crystal & symmetry & expt. & method & remark & bulk modulus K [GPa] \\
\hline
Ba$_{2}$Bi$_{2}$O$_{7}$ & Imma, orthorhombic & - & PBEsol & - & 109 \\
Mg6CdZn & I4/mmm & - & PBEsol & - & 43 \\
half-Heusler HfCoBi & - & - & LDA & - & 149 \\
Sn4Ge7Pb & P3m1 & - & PBEsol & - & 51 \\
CoPd$_{5}$ & P$\bar{6}$2m, hexagonal & - & MEAM (force field) & - & 234 \\
Pb$_{2}$SiGe$_{2}$C & P3m1, trigonal & - & LDA & - & 69 \\
HfNb$_{2}$Mo$_{5}$ & I4/mmm, tetragonal & - & PBEsol & - & 230 \\
SrCdO2 & Pnma, #62 & - & PBEsol & - & 104 \\
CdMg$_{4}$O$_{5}$ & I$\bar{4}$m2, tetragonal & - & MACE-MPA-0 (machine-learned potential) & - & 104 \\
RhCu$_{2}$In & P4/mmm, tetragonal & - & HSE06 & - & 145 \\
Zr$_{2}$InC & R3m, rhombohedral & Zr2InC (MAX 211): bulk modulus = 127 GPa (anvil cell compression) & PET-MAD-S 1.6 (machine-learned potential) & - & 104 \\
Ba2Al4Si3As & P-4m2 & - & PBEsol & - & 63 \\
CuAl4Si & I41/amd & - & SevenNet-0 (machine-learned potential) & - & 90 \\
MgAgSb (magnesium silver antimonide) & F$\bar{4}$3m, cubic & - & PBEsol & - & 67 \\
InGa$_{4}$As$_{2}$N$_{2}$Sb & Cm, monoclinic & - & PET-OMAD-S (machine-learned potential) & - & 81 \\
Li$_{5}$Ag & P$\bar{6}$2m, hexagonal & - & PBEsol & - & 22 \\
RuCuSn & P4/nmm & - & PBEsol & - & 165 \\
AgGaTe2 & I-42d & bulk modulus = 41.21 GPa (powder) & r2SCAN & - & 46 \\
Ba$_{2}$AgAsO$_{6}$ & I4/m, tetragonal & - & PBEsol & - & 113 \\
NaLa$_{2}$CsTe$_{4}$ & P2/m, monoclinic & - & vdW-DF3-opt2 & - & 27 \\
SnHfTa$_{2}$S$_{8}$ & P2/m, monoclinic & - & rVV10 & - & 40 \\
Al$_{3}$SbS$_{4}$Se$_{2}$ & Cm, monoclinic & - & SevenNet-0 (machine-learned potential) & - & 20 \\
BaPtCu$_{4}$ & P$\bar{6}$m2, hexagonal & - & PET-OMAD-S (machine-learned potential) & - & 96 \\
Mn$_{5}$Rh & P$\bar{6}$2m, hexagonal & - & PBEsol & - & 310 \\
RhCu$_{2}$Al$_{4}$ & I4/mmm, tetragonal & - & MACE-MPA-0 (machine-learned potential) & - & 133 \\
Y3PdZn2 & P4/mmm & - & MACE-MPA-0 (machine-learned potential) & - & 64 \\
LuSbO$_{4}$ & I4$_{1}$/a, tetragonal & - & vdW-DF2 & doubtful: the cell is unstable against strain in DFT & 129 \\
Ca4Cu4Sb3As & I4mm & - & PBEsol & - & 60 \\
SrPtZnAl$_{2}$ & I4mm, tetragonal & - & HSEsol & - & 74 \\
K$_{2}$TiH$_{6}$ & P$\bar{6}$2m, hexagonal & - & WC & - & 41 \\
MgCdZnSe$_{3}$ & R3m, rhombohedral & - & PET-OMAD-S (machine-learned potential) & - & 52 \\
ZrGeO$_{4}$ (zirconium germanate) & Cmmm, orthorhombic & ZrGeO4 (I41/a): bulk modulus = 238 GPa & SevenNet-0 (machine-learned potential) & - & 196 \\